First-principles data

- orthorhombic PdGe, ε_biax = -2% in the (010) plane: DFT (PBEsol) length of lattice vector a 5.595 angstrom, unit cell dimension b 3.684 angstrom, c-axis lattice parameter 6.075 angstrom, crystallographic density Dx 9.498 g/cc, mean nearest-neighbour distance 2.472 angstrom, shortest Pd–neighbor distance in the first coordination shell 2.472 angstrom; vs experimental value: PdGe (Pnma): a = 5.782, b = 3.481, c = 6.259 Å (diffraction, on the paper's own axes)
- Ti2Si3C5 (R3m, rhombohedral), uniaxial [1-100] strain of +0.8%: TPSS calculated Eg 0.95 eV
- YTaO4 (P21, monoclinic), ε_biax = +1.6% in the (001) plane: DFT (PBEsol) longest Y–neighbour distance in the first coordination sphere 2.449 angstrom, out-of-plane strain ε⊥ for the (001) orientation -1.429 %
- TiPtSi2 (Pmma, orthorhombic): DFT-LDA formation energy from the elements -0.66 eV per atom
- Ba5SrMn6O18 (P-6m2): PBE+U formation energy from the elements -2.49 eV per atom
- CsCl-type AuY: DFT (PBEsol) (remark: without LO-TO splitting) top zone-centre optical mode 105 cm^-1
- ZrSnP2Cl2, atomically thin sheet, in the ZrTiP2Cl2 lattice: DFT (PBEsol) density of states within about 0.2 eV of the Fermi energy 0.544 states/eV per atom
- ScInN2 (R-3m): DFT (PBE) B0 179 GPa